DFT results

| formula | space group | case | theory | remark | result | measured |
|---|---|---|---|---|---|---|
| CuSn₃O₄ | P4mm | +2% biaxial strain in the (001) plane | optB88-vdW | - | DOS within ~0.2 eV of E_F 0.221 states/eV per atom | - |
| BaSb₂ | Pa3̄ | - | PBE+D3(BJ) | - | DOS within ~0.4 eV of E_F 1.232 states/eV per atom; total energy with respect to the P21/m structure 564.6 meV atom⁻¹ | - |
| molybdic oxide | Pm3̄m | - | PBE | - | isotropic aggregate V_P 9.122 km s⁻¹; speed of sound (shear waves, polycrystal) 5.093 km s⁻¹; Debye temperature derived from elastic moduli 701.7 K | MoO3 (Pnma): Debye temperature = 340 K (calorimetric, specific heat) |
| In₅GaSe₆ | - | freestanding sheet, -1.5% biaxial strain in its plane | r2SCAN | - | average nearest-neighbor distance 2.586 Å; vertical distance between the top and bottom atoms 5.481 Å; minimum distance from Se to its nearest neighbors 2.451 Å; distance from selenium to the furthest atom in its first coordination sphere 2.653 Å | - |
| iron monoantimonide | Cmcm | -2.4% biaxial strain in the (001) plane | SevenNet-l3i5 (machine-learned potential) | - | average volume per atom 17 Å³ per atom | - |
| InBAl₂As₄ | Pm | -1.6% uniaxial strain along [100] | LDA | - | a 5.491 Å; lattice parameter b 3.873 Å; c-axis lattice parameter 7.822 Å; ρ_calc 4.784 g/cm³; average nearest-neighbor distance 2.275 Å; minimum distance from In to its nearest neighbors 2.546 Å | - |
| Sc2InGaO6 | R3 | -2.25% biaxial strain in the (10-10) plane | PBE | - | c-axis lattice parameter 14.00 Å; ρ_calc 5.363 g/cm³; average nearest-neighbor distance 2.018 Å; minimum distance from Ga to its nearest neighbors 1.949 Å; distance from gallium to the furthest atom in its first coordination sphere 2.138 Å; lattice strain Δd/d_0 of the (101̄0) planes 2.100 % | - |
| Zn₇S₄Se₃ | R3m | -0.75% biaxial strain in the (0001) plane | PET-OMat-S (machine-learned potential) | - | average volume per atom 21 Å³ per atom | - |
| 15R-ZnS | R3m | -1% uniaxial strain along [1-100] | SevenNet-0 (machine-learned potential) | - | average volume per atom 20 Å³ per atom | unstrained ZnS (15-layer polytype, R3m): volume = 19.85 Å³/atom (diffraction) |
| PbGe₅ | P2₁ | +2% biaxial strain in the (001) plane, other dimensions held | PBEsol | doubtful | strain energy per atom 7.026 meV atom⁻¹ | - |
| ordered Sn₀.₂₅Ge₀.₇₅O₂ | Pmmm | +3% biaxial strain in the (001) plane | PBE | doubtful: the gap is so narrow that the bands may be crossed or inverted | computed E_g (direct) 0.055 eV | - |
| MoWSe₂Te₂ | P6̄m2 | - | rev-vdW-DF2 | - | ρ_calc 8.391 g/cm³; average nearest-neighbor distance 2.643 Å; a 3.418 Å; c-axis lattice parameter 13.55 Å; ⟨d_NN⟩ (Mo site, 6-fold coordination) 2.566 Å | - |
| ordered Zr₀.₇₅Ti₀.₂₅N | P4/mmm | - | LDA | - | average volume per atom 11 Å³ per atom | - |
| ordered Hg₀.₂Zn₀.₈S | R3m | - | PBE | - | m_h* (harmonic average over directions) 0.457 m0 | - |
| distrontium iridium tetroxide | I4/mmm | - | PBEsol | - | DOS within ~0.2 eV of E_F 0.549 states/eV per atom | - |
| LiFe₂ZnAs₂ | Pmma | +2% biaxial strain in the (001) plane | PBEsol | - | a 5.542 Å; lattice parameter b 5.541 Å; c-axis lattice parameter 5.590 Å; ρ_calc 6.459 g/cm³; average nearest-neighbor distance 2.406 Å; minimum distance from As to its nearest neighbors 2.339 Å | - |
| Pt₃Ag₅ | Pm | - | PBEsol | - | formation enthalpy 0.0 eV per atom | - |
| Hf2ZrTaSe8 | P2/m | -0.5% uniaxial strain along [010] | r²SCAN+D3(BJ) | - | a 6.396 Å; lattice parameter b 3.660 Å; c-axis lattice parameter 12.41 Å; ρ_calc 7.208 g/cm³; average nearest-neighbor distance 2.636 Å; minimum distance from Ta to its nearest neighbors 2.611 Å | - |
| Ti6GaAs | P-6m2 | -1% biaxial strain in the (0001) plane | PBEsol | - | computed bandgap 0.0 eV | - |
| ordered Ge₀.₅Si₀.₅O₂ | Pc | +1.5% biaxial strain in the (001) plane | LDA | - | CBM effective mass 0.53 m0 | - |
| AgBiO₂ | C2/c | on the lattice of KBiO2 | r2SCAN | - | computed E_g (direct) 1.301 eV | - |
| ZrV₄N₅ | R3̄m | - | PBE | - | average volume per atom 9 Å³ per atom | - |
| Mo3Mn3IrAu | Pm | - | PET-OMat-S (machine-learned potential) | - | formation enthalpy 0.0 eV per atom | - |
| Pb3ZrPtSe7 | I4mm | - | PBEsol | - | computed bandgap 0.0 eV | - |
| GeSi5N8 | R-3m | at 3 GPa | PET-OMat-S (machine-learned potential) | - | average volume per atom 9 Å³ per atom | - |
| ZrSnGeSi₃N₈ | R3m | -1.2% uniaxial strain along [0001] | PBEsol | - | m_h* (harmonic average over directions) 0.705 m0; strain energy per atom 1.722 meV atom⁻¹; uniaxial stress (tension positive) -4.361 GPa | - |
| sinoite (disilicon dinitride oxide) | - | at 5 GPa | PBEsol | - | a 8.824 Å; lattice parameter b 5.416 Å; c-axis lattice parameter 4.804 Å; ρ_calc 2.899 g/cm³; average nearest-neighbor distance 1.663 Å; minimum distance from O to its nearest neighbors 1.628 Å | Si2N2O (Cmc21): a = 8.891, b = 5.478, c = 4.83 Å (diffraction, on the paper's own axes); Si2N2O (orthorhombic, Cmc21) at ambient pressure: density = 2.81 g/cm³ (theoretical (full) density) |
| Ga₂AlNAs₂ | P3m1 | - | PBEsol | - | computed bandgap 0.0 eV | - |
| NaFe2O3 | P-3m1 | +1.5% uniaxial strain along [1-100] | MACE-MPA-0 (machine-learned potential) | not the ground state | strain energy per atom 1.060 meV atom⁻¹; uniaxial stress (tension positive) 2.058 GPa | - |
| Er3Mn8B6 | Fmmm | - | PBE | 4f levels left out | computed E_CBM − E_VBM over the mesh k-points only (may exceed the true E_g, taken as 0 if below 0.1 eV) 0.00 eV | - |
| TiNbAl₄ | Amm2 | - | PBE | - | ρ_calc 4.207 g/cm³; average nearest-neighbor distance 2.729 Å; a 3.790 Å; lattice parameter b 3.922 Å; c-axis lattice parameter 13.21 Å; ⟨d_NN⟩ (Nb site, 12-fold coordination) 2.855 Å | - |
| TaPtS₂Se₂ | P3̄m1 | - | PBE+D3(BJ) | - | formation enthalpy -0.6 eV per atom | - |